## Ni3Ag2In (C2), pressure: 5 GPa
r²SCAN results
atomic volume: 13.8 Å^3/atom

## pyrochlore Y2Mo2O7, pressure: 5 GPa
PET-OMat-S (machine-learned potential) results
atomic volume: 12.4 Å^3/atom
measured: Y2Mo2O7 (Fd-3m) at ambient pressure: volume = 12.17 Å³/atom (diffraction)